C4H10N4Na2O7 (P-1): theory against experiment

### Volume
| source | value | notes |
|---|---|---|
| r²SCAN+rVV10 | 9.3 Å³/atom | calculated |
| experiment | 9.89 Å³/atom | 298 K, diffraction |